Q: What does HSE06 hybrid DFT give for TlSn2F7 (P312)?
A: The computed electronic band gap is 3.5 eV.

Q: What does HSE06 hybrid DFT give for K2PtZnO (I4mm)?
A: The computed electronic band gap is 1.1 eV.

Task: estimate the B3LYP result for TaO(PO4) (Cc).
Answer: computed electronic band gap 5.6 eV

Q: What does r2SCAN meta-GGA give for AgBaTeF (P4/nmm)?
A: The computed electronic band gap is 2.1 eV.

Q: What does HSE06 hybrid DFT give for NaZnP (P213)?
A: The computed electronic band gap is 2.0 eV.

In experiments on CdS (hexagonal (greenockite)), the band gap is 2.42 eV (direct).
Task: estimate the HSE06+D3 result for CdS (P3m1).
Answer: computed electronic band gap 2.0 eV

Task: estimate the DFT (PBE) result for LaMg2Cd (Fm-3m).
Answer: computed electronic band gap 0.0 eV

Q: What does HSE06 hybrid DFT give for Na2WO4 (Fd-3m)?
A: The computed electronic band gap is 6.8 eV.

Task: estimate the HSE06 hybrid DFT result for TlNbOF4 (C2).
Answer: computed electronic band gap 5.1 eV

Experimentally, Nb2CS2 (MXene) has a band gap of 0 eV (a metal, no gap).
Q: What does r2SCAN meta-GGA give for 1T-Nb2CS2?
A: The computed electronic band gap is 0.0 eV.

Q: What does vdW-DF-cx give for GaSi6SCl (P3m1)?
A: The computed electronic band gap is 1.0 eV.

Task: estimate the HSE06 hybrid DFT result for jagüéite (Cu2Pd3Se4).
Answer: computed electronic band gap 0.0 eV

Q: What does HSE06 hybrid DFT give for TiSn6F16 (C2/c)?
A: The computed electronic band gap is 3.5 eV.

Task: estimate the GW (G0W0 from r2SCAN) result for gamma-Ge3N4 (Fd-3m).
Answer: computed electronic band gap 3.6 eV

Q: What does HSE06 hybrid DFT give for TiSnO4 (Cmm2)?
A: The computed electronic band gap is 3.6 eV.

Q: What does DD-r2SCANH with spin-orbit coupling give for Ca4ICl3F4 (P4mm)?
A: The computed electronic band gap is 7.9 eV.

Task: estimate the HSE06 hybrid DFT result for (NH4)3Si4H8Cl3 (P2).
Answer: computed electronic band gap 3.7 eV

Q: What does G0W0 with spin-orbit coupling give for PbY2Te4 (P2/m)?
A: The computed electronic band gap is 1.7 eV.

When TeO2 (P43212) is measured, the band gap is 3.69 eV (powder, 295 K, diffuse reflectance).
Q: What does G0W0 with spin-orbit coupling give for TeO2 (Fdd2)?
A: The computed electronic band gap is 4.8 eV.

Q: What does HSE06 hybrid DFT give for Ba2(O2)F2 (C2/m)?
A: The computed electronic band gap is 4.5 eV.

Task: estimate the HSE06+D3 result for PbLaTe2I (Pmm2).
Answer: computed electronic band gap 0.6 eV

Q: What does DFT (PBEsol) give for ThRu2P2 (I4/mmm)?
A: The computed electronic band gap is 0.0 eV.

Task: estimate the r2SCAN meta-GGA result for Na4SnO3 (Cc).
Answer: computed electronic band gap 2.1 eV

Task: estimate the HSE06 hybrid DFT result for LuCuCd2Se4 (P3m1).
Answer: computed electronic band gap 1.6 eV